CoPt3 (Pm-3m), +1.2% shear strain between [110] and [001] by DFT (LDA) → magnetic moment per atom 0.63 μ_B/atom [experiment: unstrained Co0.25Pt0.75 (Pm-3m): saturation moment per atom 0.7 μB]
2H-SnS2 (P-3m1) by r2SCAN+D3(BJ) → frequency of the lowest Γ-point optical mode (negative values denote imaginary frequencies) 209.0 1/cm, κl,avg (300 K) 11.80 W m-1 K-1, κL (⊥ c, 300 K) 16.44 W m-1 K-1, κL,c(300 K) 2.531 W m-1 K-1, average lattice thermal conductivity of the isotopically pure crystal at room temperature 12.06 W m-1 K-1 [experiment: SnS2 (P-3m1): thermal conductivity 3.45 W/(m K) (nanostructure, 16 nm, in the basal plane, 295 K, microfabricated thermoelectric measurement platform)]
TiV2TaSi4 (Pmm2) by MS2 → DOS near EF (about ±0.2 eV) 0.476 states/eV per atom
RbMgH2Cl (P4/mmm) by DFT-PBEsol → calculated band gap 1.86 eV